trigonal ScAgSe2 [P-3m1, No. 164], (0001)-plane biaxial strain: -0.75% by AM05 => volume per atom 20.7 Å^3/atom
B1 CsH by DFT (PBEsol) => Poisson's ratio from the Hill-averaged bulk and shear moduli 0.205, longitudinal wave speed cL in a polycrystal 2.366 km s⁻¹, vt (polycrystal) 1.442 km s⁻¹, Debye temperature ΘD from the average sound velocity 151.5 K
MgGeO3 ilmenite, at a pressure of 8 GPa by BLYP => direction-averaged hole mass mh (harmonic mean) 1.995 m_0
marcasite RuP2 by DFT (LDA) => computed bandgap energy 0.46 eV [experiment: optical gap 0.8 eV (298 K)]
tetragonal AlB2N3 [I-4m2, No. 119], (001)-plane biaxial strain: -1.6% by MS2 => volume per atom 7.1 Å^3/atom
6H-SiC by DFT (PBE) => formation enthalpy -0.27 eV per atom [experiment: formation enthalpy -65.2 kJ/mol (6H, 298 K)]
cubic Ag [Fm-3m, No. 225], at a pressure of 9 GPa by PET-OMAD-S (machine-learned potential) => Voigt–Reuss–Hill shear modulus 51.89 GPa, Young's modulus (Voigt–Reuss–Hill average) 140.4 GPa, elastic tensor component C11 201.4 GPa, elastic tensor component C12 137.1 GPa, elastic tensor component C44 71.47 GPa, Poisson's ratio from the Hill-averaged bulk and shear moduli 0.352 [experiment: Ag (Fm-3m): Young's modulus 82.7 GPa (293 K, isotropic aggregate); Ag (Fm-3m) at ambient pressure: shear modulus 29 GPa (polycrystal, cast block, average over directions, torsion), C11 123 GPa, C44 45.3 GPa (single crystal, 298 K); Ag (cubic, Fm-3m) at ambient pressure: C12 93 GPa (single crystal, 298 K, adiabatic); Ag (fcc, Fm-3m) at ambient pressure: Poisson's ratio 0.37 (annealed)]
tetragonal SnSi5 [I-4m2, No. 119], (001)-plane biaxial strain: +3% by GFN1-xTB (tight binding) => volume per atom 24.0 Å^3/atom
CaF2 [Fm-3m] by DFT (PBE) => volume per atom 14.0 Å^3/atom [experiment: volume 13.58 Å³/atom (diffraction)]
In2AlPSb2 [I-4m2] by DFT (PBEsol) (remark: doubtful: the gap is so narrow that the bands may be inverted) => CBM effective mass 0.02 m_0
hexagonal ordered Ta0.5Nb0.5P [P-6m2, No. 187] by LDA (VWN) => computed bandgap energy 0.00 eV
TaWMoAs3 [P3m1], on the lattice of TaWMoP3 by DFT (r2SCAN) => density of states N(E) averaged over approximately EF ± 0.2 eV 0.441 states/eV per atom, direction-averaged Drude plasma frequency 4.591 eV, ab-plane unscreened plasma frequency 4.196 eV, Drude ħω_p (c-axis component) 5.294 eV, orientationally averaged ρλ figure of merit 12.93 10⁻¹⁶ Ω m², ab-plane ρ × λ 14.40 10⁻¹⁶ Ω m²
tetragonal Ti2Cd [I4/mmm, No. 139] by vdW-DF-C09 => density of states N(E) averaged over approximately EF ± 0.2 eV 0.636 states/eV per atom, average vF 2.859 10⁵ m/s
rhombohedral NaHF2 [R-3m, No. 166], at a pressure of 4 GPa by DFT (PBEsol) => relative volume variation -9.604 %
trigonal ordered ZnS0.5Te0.5 [P3m1, No. 156], (0001)-plane biaxial strain: -1% by DFT (PBEsol) => compression modulus 64 GPa
CsCl-type CoAl, under uniaxial strain of +2% in the [001] direction by SevenNet-l3i5 (machine-learned potential) => E_strained − E_unstrained 2.112 meV per atom, uniaxial normal stress (compression negative) 2.882 GPa